DFT (PBE) predicts that a Cl-for-Se substitution in a sheet of tantalum diselenide (doped with 12.5% chlorine) (remark: doubtful) has a work function of 5.24 eV.
DFT (PBE) gives SiGe (P-6m2) a lattice constant a of 3.954 Å and a cell parameter along the c axis of 13.05 Å.
PBEsol+D3 gives In2PBr (#31) (remark: doubtful: the gap is so narrow that the bands may be inverted) a reciprocal of the direction-averaged inverse hole effective mass of 0.540 m_e.
SevenNet-0 (machine-learned potential) gives a neutral vacant Al site (site 1 of 5) in GaAl5N6 (#156) (pure-element reservoirs, 48-atom supercell) a formation energy of 8.56 eV.
PET-OMat-S (machine-learned potential) predicts that the (010) face of Cd2ZnSeTe2 (#44) (d_slab = 6.6 Å) has an E_surf of 0.24 J m⁻².
DFT (r2SCAN) gives chalcopyrite CuGaS2 (I-42d) a lattice constant a of 5.320 Å and a cell parameter along the c axis of 10.51 Å. As measured, it has a = 5.36, c = 10.49 Å (chalcopyrite, 298 K).
EAM (force field) gives AlAg3 (#221) a V/N of 16.9 Å^3/atom.
DFT (LDA) predicts that a B-for-Si substitution (site 4 of 5) in SnSi13 (#146) (1 in every 26 substituted) (remark: doubtful: it includes the strain energy of another functional's geometry) has a ΔE_sub of 0.79 eV.
HSE06@PBE predicts that a free-standing 2D crystal of 1T-hafnium diselenide (layer count 2) has a calculated E_gap of 1.21 eV. When bulk HfSe2 (1T octahedral layered, P-3m1) is measured, the band gap is 1.13 eV.
DFT (PBEsol) predicts that the (110) face of VAuZn2 (#123) (d_slab = 7.7 Å) has a work function of 4.56 eV.
WC gives the (111) face of iron (#225) (d_slab = 11.8 Å) (remark: doubtful) an E_surf of 3.12 J m⁻². In the lab, Fe (Im-3m) shows a mean surface energy of 2 J/m².
rVV10 predicts that a P-for-S substitution in ordered W0.5Mo0.5STe (#187) (1 in every 8 substituted) has a lattice constant a of 3.389 Å, a cell parameter along the c axis of 13.31 Å, an average nearest-neighbor distance at the 3-coordinate dopant site of 2.486 Å and a volume change per atom of -0.688 %.
DFT (r2SCAN) predicts that the (11-20) face of Ca3S2Se (#187) (d_slab = 6.0 Å) has a valence band maximum below the vacuum level of 4.53 eV.
DFT (PBE) gives Mg substituting for Bi in tetragonal scheelite BiVO4 (I41/a) (1 in 4) a calculated maximum bandgap in the neighbourhood of the Fermi energy of 2.012 eV and a calculated HOMO-LUMO gap of 0.000 eV.
DFT (PBE) gives a (10-10)-oriented slab of molybdenum monocarbide (~8 Å thick, outermost C replaced by P) a work function of 5.16 eV.
PBE+D3(BJ) gives a neutral vacant S site (site 1 of 3) in ordered Hf0.5Zr0.5S1.5Se0.5 (#156) (24-atom host supercell) (remark: doubtful: the moment doesn't fit the electron count, so bands are partly filled on this k-mesh) a net spin magnetisation per cell of 1.125 Bohr magnetons and a largest local spin magnetic moment μ_spin of 0.155 Bohr magnetons.
DFT (PBE) predicts that indium antimonide-I has a lattice constant a of 6.610 Å, a D_calc of 5.440 g/cm3, a ⟨dNN⟩ of 2.862 Å and a mean bond length at the Sb site for 4-fold coordination of 2.862 Å. When it is measured, a = 6.48 Å (300 K) and the density is 5780 kg/m³, or 5.78 g/cm³ (zincblende, 298 K).
LAK predicts that Fe8CN (#225) has an electronic density of states near the Fermi level (within about 0.4 eV) of 0.632 states/eV per atom, a spin polarisation of the electronic states near the Fermi level of -68.02 % and a largest local spin magnetic moment μ_spin of 3.112 Bohr magnetons.
PBE+D3(BJ) gives a neutral vacant S site (next to 3 Ta) in TaMoS2Se2 (#156) (24-atom host supercell) (remark: doubtful) an electronic density of states near the Fermi level (within about 0.4 eV) of 0.329 states/eV per atom.
RPBE gives a Si-for-Co substitution in nickel cobalt sulfide (#141) (1 in every 8 substituted) (remark: doubtful: it includes the strain energy of another functional's geometry) a ΔE_sub of -0.29 eV.
PBE+D3(BJ) predicts that HfSn2S4Se2 (#8) has a V/N of 23.5 Å^3/atom.
DFT (PBE) gives Ti2Ag (#139) (remark: doubtful: it includes the strain energy of another functional's geometry) a formation energy from the elements of -0.02 eV atom⁻¹. As measured, it has a formation enthalpy of -6.901 kJ/mol, or -0.02384 eV/atom (powder, direct synthesis calorimetry).
DFT (LDA) predicts that a Ga-for-Si substitution (site 6 of 8) in ordered Hf0.5Zr0.25Ti0.25Si2 (#6) (1 in every 16 substituted) has an electronic density of states near the Fermi level (within about 0.4 eV) of 0.222 states/eV per atom.
DFT (PBE) predicts that the (11-20) surface of GaAlN2 (R-3m) (5.9 Å film) has a ⟨dNN⟩ of 1.932 Å, a vertical distance between the film's topmost and bottommost nuclei of 4.341 Å and a separation of the closest pair of atoms of 1.905 Å.
DFT (LDA) gives the (010) face of brookite titanium dioxide (#61) (d_slab = 4.6 Å) an EA of 5.10 eV. In the lab, TiO2 (rutile, P42/mnm) shows an electron affinity of 4 eV (single crystal, derived from Au barrier height, assuming effective mass 9 m0, Au Schottky barrier).
DFT (PBEsol) predicts that RuRh2Co2 (#139) has an electronic density of states near the Fermi level (within about 0.2 eV) of 1.136 states/eV per atom, a spin polarisation of the electronic states near the Fermi level of -20.53 % and a largest local spin magnetic moment μ_spin of 1.778 Bohr magnetons.
rev-vdW-DF2 predicts that a free-standing 2D crystal of ordered GeS0.5Se0.5 (#26) (number of layers: 1) has a calculated E_gap of 1.31 eV. Measurements on bulk GeS0.5Se0.5 (alloy, Pnma) find a band gap of 1.38 eV (polarised absorption and photoreflectance).
DFT (LDA) predicts that the (010) face of tantalum pentoxide (#65) (d_slab = 19.4 Å) has a calculated E_gap of 0.86 eV. Measurements on bulk Ta2O5 (phase not stated) find a band gap of 3.9 eV.
DFT (PBEsol) predicts that the (100) surface of ZrO2 (Pca21) (5.3 Å film) has an E_surf of 1.29 J m⁻². Experimentally, ZrO2 (monoclinic, P21/c) has a mean surface energy of 2.9 J/m² (surface enthalpy, hydrated surface, averaged over facets, calorimetry on nanoparticles).
DFT (LDA) predicts that a neutral vacant Si site (site 2 of 2) in ordered Ge0.25Si0.75O2 (#5) (24-atom host supercell) has a mean outward relaxation of the nearest neighbours around the defect of -0.261 Å and a max. displacement of host atoms of 0.578 Å.
PBE+D3 gives the (100) face of ordered In0.6Ga0.4P (#119) (d_slab = 4.1 Å) a valence band maximum below the vacuum level of 5.48 eV.
DFT (PBE) predicts that Co3Cu2AgSn2 (#25) has a net magnetic moment μ of 0.39 Bohr magnetons per atom.